Simulation summary

[DFT-PBEsol] CoNb3S6 (P6322), -3% biaxial strain in the (0001) plane: V/N = 15.3 A^3/atom
[PET-MAD-S 1.6 (machine-learned potential)] TaNb6N7 (P-6m2): V/N = 10.9 A^3/atom
[PBE+D3(BJ)] α-cristobalite SiO2: V/N = 13.0 A^3/atom; vs lab value: volume = 14.27 Å³/atom (296 K, diffraction)
[rev-vdW-DF2] CuSn3O4 (P4mm), +3% biaxial strain in the (100) plane: V/N = 17.4 A^3/atom
[DFT-PBEsol] Co2PF (R-3m), pressurized to 2 GPa: V/N = 9.9 A^3/atom
[DFT-PBEsol] TiSiO4 (F222): V/N = 16.7 A^3/atom
[DFT-PBE] TaW (Cmmm): V/N = 17.0 A^3/atom
[DFT-PBEsol] K2PdF4 (I4/mmm): V/N = 16.9 A^3/atom
[PET-OMAD-S (machine-learned potential)] Ti2Nb2CN3 (Pmmm), uniaxial strain ∥ [010]: -0.5%: V/N = 10.1 A^3/atom
[DFT-PBE] Li4RuIrO6 (C2): V/N = 9.2 A^3/atom
[SevenNet-0 (machine-learned potential)] AuCu9In2 (Cmmm), at 6 GPa: V/N = 13.4 A^3/atom
[PET-OMat-S (machine-learned potential)] TiSiC2 (Cm): V/N = 11.9 A^3/atom